compound; symmetry; case; method; remark; result; measured
MnBr2; C2/m, No. 12; sheared by +4.5% between the [010] and [001] axes; SCAN; -; maximum site-projected spin moment 4.402 μ_B; unstrained MnBr2 (CdI2 type, P-3m1): ordered moment = 5 μB (for Mn)
MnCl2; C2/m; -2.4% biaxial strain in the (001) plane; DFT-HSE06; -; maximum site-projected spin moment 4.486 μ_B; -
Mn5O8; C2/m, No. 12; -; DFT-PBEsol; -; maximum site-projected spin moment 3.426 μ_B; ordered moment = 2.4 μB (for Mn, 9 K, neutron powder diffraction)
RbMg3MnF9; P-6c2, No. 188; -; PBE+U; -; maximum site-projected spin moment 4.690 μ_B; -
EuSrTi2O6; I-42m; +1% biaxial strain in the (100) plane; DFT-PBEsol; -; "maximum site-projected spin moment 6.432 μ_B; E_strain 2.440 meV per atom; average in-plane stress (tensile positive) 3.570 GPa"; -
MgCo2O3; P3m1, No. 156; -; RPBE; not the ground state; maximum site-projected spin moment 2.460 μ_B; -
EuCo4Al; P6/mmm; -; PBE+U; -; maximum site-projected spin moment 6.740 μ_B; -
Li6NiB4O10; P-1; -; DFT-r2SCAN; -; maximum site-projected spin moment 1.700 μ_B; -